Formula & Space group & System & Functional & Remark & Result & measured \\
\hline
Pt2SSe3 & Cm & - & r2SCAN+D3(BJ) & without LO-TO splitting & top optical phonon 315 cm⁻¹ & - \\
Li3TaSe2Te2 & Cmm2 & - & MACE-MPA-0 (machine-learned potential) & - & bulk modulus 14 GPa & - \\
monoclinic SOCl$_{2}$ & No. 11 & - & r2SCAN+D3(BJ) & - & volume 24.3 Å³ per atom & - \\
InBSb2 & P-4m2 & +1.6% uniaxial strain along [001] & TM & - & density of states within about 0.2 eV of the Fermi level 0.147 states/eV per atom; energy relative to the unstrained cell 1.552 meV/atom; uniaxial stress, positive in tension 1.167 GPa & - \\
tetragonal LiBSe$_{2}$ & No. 122 & - & SOGGA11 & - & elastic constant C13 54.75 GPa; elastic constant C33 64.07 GPa; elastic constant C44 42.92 GPa; Poisson's ratio (Hill average) 0.322; longitudinal speed of sound in a polycrystal 4.780 km/s; transverse speed of sound in a polycrystal 2.450 km/s & - \\
trigonal LaCu$_{2}$InO$_{4}$ & No. 164 & +3% isotropic strain within the (0001) plane & DFT (r2SCAN) & - & lowest optical phonon at the zone centre (negative if imaginary) 28.28 cm⁻¹ & - \\
Ta4MoW5 & P4/mmm & - & DFT-PBEsol & - & volume 16.3 Å³ per atom & - \\
RuIr5 & Cmmm & +3% biaxial strain in the (001) plane, other dimensions held & MS1 & - & density of states within about 0.2 eV of the Fermi level 0.921 states/eV per atom & - \\
rhombohedral AlSnS$_{2}$ & No. 166 & - & DFT (r2SCAN) & - & lattice constant a 3.474 Å; lattice constant c 24.30 Å; density 4.114 g/cm³; mean distance to the nearest neighbour 2.481 Å & - \\
tetragonal NbCd$_{2}$Ag & No. 123 & - & mBEEF & - & volume 18.6 Å³ per atom & - \\
trigonal TlZnRhI$_{6}$ & No. 149 & - & DFT-PBEsol & - & volume 35.7 Å³ per atom & - \\
trigonal ScIn$_{2}$N$_{3}$ & No. 164 & - & DFT (r2SCAN) & - & lattice constant a 3.275 Å; lattice constant c 7.924 Å; density 7.143 g/cm³; mean distance to the nearest neighbour 2.295 Å; shortest distance from Sc to its first shell of neighbours 2.265 Å; longest distance from Sc to its first shell of neighbours 2.265 Å & - \\
cubic Co$_{3}$NiSi$_{8}$ & No. 221 & +1.5% isotropic strain within the (110) plane & PET-OMAD-S (machine-learned potential) & - & energy relative to the unstrained cell 5.545 meV/atom; mean in-plane stress, positive in tension 4.481 GPa & - \\
tetragonal Ba$_{2}$MnZn$_{2}$As$_{2}$O$_{2}$ & No. 139 & +1% biaxial (001) strain at constant perpendicular cell length & PET-OMat-S (machine-learned potential) & - & energy relative to the unstrained cell 2.149 meV/atom; mean in-plane stress, positive in tension 1.662 GPa & - \\
tetragonal BaMgAu & No. 129 & - & DFT (r2SCAN) & without LO-TO splitting & top optical phonon 251 cm⁻¹ & - \\
tetragonal Fe$_{2}$Ni$_{3}$Pd & No. 123 & - & DFT (r2SCAN) & - & net moment 1.35 μB per atom & - \\
monoclinic Sn$_{2}$SiGe$_{3}$ & No. 8 & - & DFT-PBEsol & - & density of states within about 0.2 eV of the Fermi level 0.028 states/eV per atom; shear modulus (Hill average) 38.01 GPa; Young's modulus (Hill average) 94.08 GPa; Poisson's ratio (Hill average) 0.238; Vickers hardness (empirical estimate) 5.739 GPa; longitudinal speed of sound in a polycrystal 4.628 km/s & - \\
tetragonal Cs$_{2}$PtH$_{4}$ & No. 139 & - & DFT-PBEsol & - & hole mass (harmonic mean over directions) 5.354 m_e; shear modulus (Hill average) 5.17 GPa; Young's modulus (Hill average) 13.80 GPa; elastic constant C11 16.29 GPa; elastic constant C12 11.09 GPa & - \\
WPt & Pmma & - & rev-vdW-DF2 & - & density of states within about 0.4 eV of the Fermi level 0.619 states/eV per atom & - \\
hexagonal MoB$_{4}$ & No. 194 & - & TM & - & density of states within about 0.2 eV of the Fermi level 0.132 states/eV per atom & - \\
tetragonal NbPd$_{2}$ & No. 139 & - & PET-OMAD-S (machine-learned potential) & - & volume 15.6 Å³ per atom & - \\
foordite (SnNb$_{2}$O$_{6}$) & - & uniaxial [100] strain of -3.6% & hybrid DFT (HSE06) & - & computed band gap 2.47 eV & unstrained SnNb2O6 (C2/c): band gap 2.4 eV \\
orthorhombic Ta$_{3}$Nb$_{3}$MoW$_{2}$Mn$_{3}$ & No. 44 & - & DFT (r2SCAN) & - & mean distance from W to its 8 nearest neighbours 2.726 Å & - \\
MgCdHg2Se4 & I-42m & -0.8% uniaxial strain along [100] & PBE0 & - & volume 28.4 Å³ per atom & - \\